Calculated properties

We ran HSE06@PBE on monoclinic ordered SnS1.25Se0.75 (Cm, monoclinic) (under uniaxial strain of -3.6% in the [010] direction, other dimensions fixed) and found that its calculated energy band gap is 0.88 eV. Experimentally, unstrained SnS1.25Se0.75 (alloy, P-3m1) has an optical gap of 1.71 eV (300 K, piezoreflectance).

We ran r2SCAN on wurtzite InSb (P6_3mc, hexagonal) (under biaxial strain of +2% in the (0001) plane) (remark: without LO-TO splitting) and found that its ω_max(Γ) is 168 1/cm. When unstrained InSb (zincblende, F-43m) is measured, the highest zone-centre phonon is 179.6 cm⁻¹ (300 K, polarized micro-Raman).

When InGaAs2 (P3m1) (-2% biaxial strain in the (10-10) plane) is calculated with LAK, the calculated energy band gap is 0.24 eV. When unstrained Ga0.5In0.5As (alloy, F-43m) is measured, the band gap is 0.75 eV.

We ran PBE on trigonal Cd2AsBr (P3m1, trigonal) (remark: without LO-TO splitting) and found that its ω_max(Γ) is 196 1/cm.